First-principles data

## InGa2N2As(100) slab (Imm2, #44), 3.4 Å thick film
r2SCAN meta-GGA results
calculated minimum direct band gap: 0.651 eV

## ordered Cd0.25Zn0.75S(010) slab (Cm, #8), 5.8 Å thick film
HSE06 hybrid DFT results
calculated minimum direct band gap: 3.516 eV
expt.: Cd0.25Zn0.75S (alloy, P63mc): band gap 3.2 eV (film, optical absorption)